DFT results

[MACE-MPA-0+D3(BJ) (machine-learned potential)] MgAlGaTe4 in C2: average volume per atom = 32 Å³ per atom
[r2SCAN meta-GGA] tetragonal IrAu2Zn5 in I4/mmm, no. 139: average volume per atom = 15 Å³ per atom
[SevenNet-l3i5 (machine-learned potential)] tetragonal MgMo4Ir5 in P4/mmm, no. 123: average volume per atom = 15 Å³ per atom
[r2SCAN meta-GGA] Ag4In5 in C2/m: average volume per atom = 22 Å³ per atom
[EAM (force field)] PtAg5 in C2/m: average volume per atom = 16 Å³ per atom
[r2SCAN meta-GGA] hexagonal Sc3RhGa3Si2 in P-62m, no. 189: average volume per atom = 17 Å³ per atom
[DFT (PBEsol)] monoclinic MgSnGe2O6 in C2/c, no. 15: average volume per atom = 14 Å³ per atom
[rev-vdW-DF2] orthorhombic SnPbSe2 in Pmc2_1, no. 26: average volume per atom = 28 Å³ per atom
[r²SCAN+SOC] trigonal Li3YAs2 in P-3m1, no. 164: average volume per atom = 17 Å³ per atom
[DFT (PBEsol)] orthorhombic Pd5Sn in Cmmm, no. 65: average volume per atom = 15 Å³ per atom
[HSE06 hybrid DFT] orthorhombic Cd2Zn3S2Se3 in Imm2, no. 44: average volume per atom = 24 Å³ per atom
[SevenNet-0 (machine-learned potential)] tetragonal PdSi in P4/nmm, no. 129: average volume per atom = 14 Å³ per atom; vs lab value: PdSi (Pnma): volume = 14.51 Å³/atom (diffraction)
[r2SCAN meta-GGA] tetragonal BaCuSi in P4/nmm, no. 129: average volume per atom = 29 Å³ per atom
[EAM (force field)] Mg2Pt3Pd8 in P-1: average volume per atom = 15 Å³ per atom
[r²SCAN+rVV10] Ni3Ge2 in R-3m: average volume per atom = 13 Å³ per atom
[r2SCAN meta-GGA] tetragonal TiVO4 in I4_1md, no. 109: average volume per atom = 10 Å³ per atom
[r2SCAN meta-GGA] monoclinic NbW4 in C2/m, no. 12: average volume per atom = 16 Å³ per atom
[r2SCAN meta-GGA] BaSbH in P1: average volume per atom = 29 Å³ per atom
[r2SCAN meta-GGA] Sc2Zn3Al in P63/mmc: average volume per atom = 17 Å³ per atom
[PET-OMat-S (machine-learned potential)] scheelite-type YVO4 in I41/a: average volume per atom = 12 Å³ per atom; vs lab value: YVO4 (I41/amd): volume = 13.28 Å³/atom (diffraction)
[DFT (PBEsol)] Nb2VGe6 in C222: average volume per atom = 15 Å³ per atom
[DFT (PBEsol)] hexagonal Sc3CoGa3Sn2 in P-62m, no. 189: average volume per atom = 18 Å³ per atom
[PET-OMAD-S (machine-learned potential)] orthorhombic AlB2PAs2 in Imm2, no. 44: average volume per atom = 16 Å³ per atom
[PET-OMat-S (machine-learned potential)] K2TiBrCl5 in I4mm: average volume per atom = 29 Å³ per atom
[HSE06 hybrid DFT] orthorhombic K3RbGe2I8 in Amm2, no. 38: average volume per atom = 44 Å³ per atom
[HSE06 hybrid DFT] triclinic AgLiCdSiSe3S in P1, no. 1: average volume per atom = 24 Å³ per atom
[PET-OMAD-S (machine-learned potential)] tetragonal Ta2NbWC4 in P4mm, no. 99: average volume per atom = 11 Å³ per atom
[MACE-MPA-0 (machine-learned potential)] monoclinic FeCoPd4Ni5 in Cm, no. 8: average volume per atom = 13 Å³ per atom
[r²SCAN+D3(BJ)] orthorhombic Nb2MoWSe8 in Pmm2, no. 25: average volume per atom = 21 Å³ per atom
[r2SCAN meta-GGA] cubic Ta3Ni in Pm-3n, no. 223: average volume per atom = 16 Å³ per atom
[PET-OMat-S (machine-learned potential)] tetragonal DyAgSb2 in P4/nmm, no. 129: average volume per atom = 25 Å³ per atom; vs lab value: volume = 23.78 Å³/atom (diffraction)
[PET-OMat-S (machine-learned potential)] monoclinic Cu2Co2TiSnSe8 in C2/m, no. 12: average volume per atom = 20 Å³ per atom